Calculated properties

1T-TaSe2 in P-3m1 (+2% uniaxial strain along [1-100]) was studied in r2SCAN+D3(BJ), where its volume per atom equals 22.2 Å3/atom. In experiments on unstrained TaSe2 (P63/mmc), the volume is 21.58 Å³/atom (diffraction).

GeSi7 in Pmm2 (+3% uniaxial strain along [001]) was studied in GGA-PBEsol, where its volume per atom equals 20.6 Å3/atom.